First-principles data

When orthorhombic Fe3AuNi8 (space group Pmmm) is calculated with GGA-PBE, the density of states within about 0.4 eV of the Fermi level is 0.922 states/eV per atom, the spin polarisation near the Fermi level is -63.11 % and the largest spin moment on one atom is 2.925 μB.

When WMoO6 (space group P4/nmm) is calculated with LAK (remark: doubtful: the gap is so narrow that the bands may be inverted), the hole mass (harmonic mean over directions) is 1.567 m_e.

When hexagonal Ta6AlSnC4 (space group P-6m2) is calculated with r²SCAN, the volume is 13.6 Å³/atom.

When Ag2TaNbO6 (space group R3) is calculated with GGA-PBEsol, the formation energy is -1.99 eV/atom.

When SmVB4 (space group Pbam) is calculated with GGA-PBE, the lattice constant a is 6.063 Å, the lattice constant b is 11.74 Å and the lattice constant c is 3.515 Å.

When bcc Na is calculated with WC, the volume is 37.0 Å³/atom. Experiment gives it a volume of 37.71 Å³/atom (5 K, diffraction).

We ran DFT-LDA on rhombohedral CoV2RuO6 (space group R3) (+1% biaxial strain in the (0001) plane) and found that its density of states within about 0.2 eV of the Fermi level is 0.584 states/eV per atom, its spin polarisation near the Fermi level is 93.75 % and its largest spin moment on one atom is 1.101 μB.

When trigonal FeCoPd (space group P3m1) (-2% uniaxial strain along [0001]) is calculated with GGA-PBEsol, the lattice constant a is 2.655 Å, the lattice constant c is 6.050 Å, the density is 9.944 g/cm³, the mean distance to the nearest neighbour is 2.452 Å, the shortest distance from Fe to its first shell of neighbours is 2.376 Å and the longest distance from Fe to its first shell of neighbours is 2.655 Å.

We ran RPBE on MgSiNSb (space group P3m1) (-2% uniaxial strain along [0001]) and found that its calculated band gap is 0.34 eV.

We ran GGA-PBEsol on monoclinic SnGe2Te3 (space group Cm) and found that its calculated band gap is 0.30 eV.

We ran r²SCAN on rhombohedral PtTe (space group R-3m) and found that its density of states within about 0.2 eV of the Fermi level is 0.461 states/eV per atom and its mean Fermi velocity is 8.073 10⁵ m/s.

We ran PBE+D3(BJ) on monoclinic Bi4P3Cl3 (space group C2/m) (-1.5% biaxial strain in the (001) plane) and found that its density of states within about 0.2 eV of the Fermi level is 0.311 states/eV per atom, its energy relative to the unstrained cell is 2.192 meV/atom and its mean in-plane stress, positive in tension is -0.849 GPa.